First-principles data

- Tl4SmLi3 [P4/mmm]: r2SCAN volume 22.9 Å³/atom
- CuY2Ge2 [C2/m]: r2SCAN volume 20.2 Å³/atom
- MnAgCs2S4 [I-4]: PBE volume 30.4 Å³/atom
- K3VO4 (potassium orthovanadate) [Fmm2], NM calculation: r2SCAN volume 17.4 Å³/atom [expt.: K3VO4 (I-42m): volume = 17.82 Å³/atom (diffraction)]
- IrMn3Si [P213]: PBE volume 13.2 Å³/atom
- MnP-type VAs [Pnma]: PBE volume 15.3 Å³/atom
- Bi2O3 [Pnma]: PBE volume 15.8 Å³/atom [expt.: Bi2O3 (P-421c): volume = 16.91 Å³/atom (diffraction)]
- TaMnO3F [Cc]: r2SCAN+U volume 12.2 Å³/atom
- KSiBS4 [I222]: r2SCAN volume 23.8 Å³/atom
- NaCrO6S [C2/m]: r2SCAN+U volume 12.5 Å³/atom
- chalcopyrite cadmium tin arsenide [I-42d]: PBE volume 29.4 Å³/atom
- AlCa2SbO6 [R-3]: r2SCAN volume 11.1 Å³/atom